Calculated properties

WC predicts that the Ti-Nb-Al compound Ti4Nb3Al9 (P4/mmm) has a computed Eg of 0.00 eV. r2SCAN gives ordered Zr0.5Ti0.5WSi2 (Pmm2) a largest Si–ligand distance in the first coordination shell of 3.216 angstrom. WC predicts that LuBiAl2O6 (P4/mmm) (at 10 GPa) has a computed minimum vertical band gap of 3.106 eV. PBE predicts that phenacite-type Ge3N4 (uniaxial [0001] strain of -2%) has an average volume per atom of 12.5 Å^3/atom. PBEsol gives stishovite (SiO2) (P42/mnm) (remark: doubtful) a computed minimum vertical band gap of 5.318 eV. As measured, it has an optical gap of 8.75 eV (single crystal, 290 K, optical absorption threshold). r2SCAN predicts that the indium gallium aluminum phosphide InGa3Al2P6 (P3m1) has a computed minimum vertical band gap of 1.397 eV. MACE-MPA-0 (machine-learned potential) gives Ca2SrIrO6 (Fm-3m) a lowest optical phonon frequency at Γ (imaginary shown as negative) of -233.8 cm^-1. PBEsol gives the hafnium aluminum carbide Hf5Al2C3 (R-3m) (remark: doubtful) an average DOS within approximately ±0.2 eV of the Fermi level of 0.241 states/eV per atom. r2SCAN gives Sn (P63/mmc) an average volume per atom of 35.3 Å^3/atom. Experimentally, Sn (I41/amd) has a volume of 27.06 Å³/atom (298 K, diffraction). LDA gives FeS (P4/nmm) (-0.8% biaxial strain in the (001) plane) (remark: without LO-TO splitting) a highest Γ-point phonon frequency of 439 cm^-1. r2SCAN gives V2AlC MAX phase (P63/mmc) a unit cell dimension a of 2.887 angstrom, a cell parameter along the c axis of 13.12 angstrom, a ρ of 4.941 g/cm3, an average nearest-neighbor distance of 2.190 angstrom, a minimum first-shell coordination distance d_min of Al of 2.723 angstrom and a largest Al–ligand distance in the first coordination shell of 2.887 angstrom. Experimentally, it has a = 2.91, c = 13.14 Å (powder, XRD) and a density of 4.81 g/cm³ (polycrystal). rev-vdW-DF2 predicts that InGa3S4 (P3m1) (remark: doubtful: it includes the strain energy of another functional's geometry) has a ΔEf of -0.71 eV per atom. revTPSS gives PbSi3CGe3 (Pmm2) (+2% biaxial strain in the (100) plane) a computed Eg of 0.00 eV. PBEsol predicts that a 2D slab of ordered GeS1.5Se0.5 (remark: doubtful) has an electron affinity of 5.68 eV. PBE+D3(BJ) predicts that tetradymite-type Sb2SeTe2 (R-3m) ((0001)-plane biaxial strain: +1%) has a unit cell dimension a of 4.230 angstrom, a cell parameter along the c axis of 28.98 angstrom, a ρ of 6.409 g/cm3, an average nearest-neighbor distance of 2.996 angstrom, a minimum first-shell coordination distance d_min of Se of 3.003 angstrom and a largest Se–ligand distance in the first coordination shell of 3.003 angstrom. As measured, unstrained Sb2SeTe2 (tetradymite type, R-3m) has a = 4.188, c = 29.937 Å. HSE06 predicts that TlCu2Se2O10 (C2/m) has a maximum site-projected spin moment of 0.413 Bohr magnetons. PBE predicts that CoCu (R-3m) (remark: doubtful: it includes the strain energy of another functional's geometry) has an E − E(Cm) of 1.50 meV per atom. PBE predicts that the tantalum niobium nitride Ta2NbN3 (Pmm2) (uniaxial [010] strain of +3%) has an average DOS within approximately ±0.4 eV of the Fermi level of 0.120 states/eV per atom. PBEsol predicts that ordered SnZr0.5Ti0.5O3 (P4/mmm) has a ΔEf of -2.31 eV per atom. PBEsol predicts that InGa3P4 (R3m) (+3% biaxial strain in the (0001) plane) has an E_strain of 18.99 meV per atom and a ⟨σ∥⟩ (tension positive) of 4.624 GPa. LDA predicts that γ-CuCl (initially R3m) (remark: doubtful: it includes the strain energy of another functional's geometry) has an E − EWZ of -0.88 meV per atom. PBE+U predicts that the iron oxide FeO (I-4m2) (6 GPa) has a magnetic moment of 0.00 μB per atom. rVV10 gives PbSnGe2Se4 (Pm) a unit cell dimension a of 4.524 angstrom, a unit-cell parameter b of 4.149 angstrom, a cell parameter along the c axis of 11.67 angstrom, a ρ of 5.968 g/cm3, an average nearest-neighbor distance of 2.734 angstrom and a conventional unit cell angle β of 90.43 degrees. PBE+D3(BJ)-ATM gives the yttrium indium nitride Y2InN3 (P-3m1) (15 GPa) a total (electronic + ionic) dielectric constant of 33.3. PBE predicts that Fe13Co3 (P4/mmm) (+1.5% biaxial strain in the (001) plane) has a unit cell dimension a of 5.788 angstrom, a cell parameter along the c axis of 5.605 angstrom, a ρ of 7.984 g/cm3, an average nearest-neighbor distance of 2.477 angstrom, a minimum first-shell coordination distance d_min of Fe of 2.473 angstrom and a largest Fe–ligand distance in the first coordination shell of 2.487 angstrom. PET-OMAD-S (machine-learned potential) gives the Na-Cd-Tl compound Na4CdTl3 (P-4m2) a lowest optical phonon frequency at Γ (imaginary shown as negative) of 20.62 cm^-1. LDA gives ordered Sn0.25Si0.75 (P-4m2) ((001)-plane biaxial strain: +1.5%) a lowest optical phonon frequency at Γ (imaginary shown as negative) of 93.82 cm^-1. HSE06@PBE gives the calcium tin lead chloride CaSnPbCl6 (P312) ((0001)-plane biaxial strain: +1.2%) a computed minimum vertical band gap of 3.677 eV. WC gives the hafnium titanium niobium carbide HfTi4NbC6 (P3m1) a ΔEf of -0.87 eV per atom. MACE-MPA-0 (machine-learned potential) predicts that the Fe-Co-Mn compound FeCoMn2 (F-43m) ((111) plane strained biaxially by +2%, remaining dimensions unchanged) has an E_strain of 7.751 meV per atom and a ⟨σ∥⟩ (tension positive) of 5.312 GPa. HSE06@PBE gives a 2D slab of SbNbC2 (uniaxially strained in-plane by +2.4%, normal to a shortest lattice vector, remaining dimensions unchanged) (remark: doubtful) an ionization energy of 6.02 eV. PBEsol gives Pd2Co3Ge2Si3 (Cmmm) an average volume per atom of 13.2 Å^3/atom.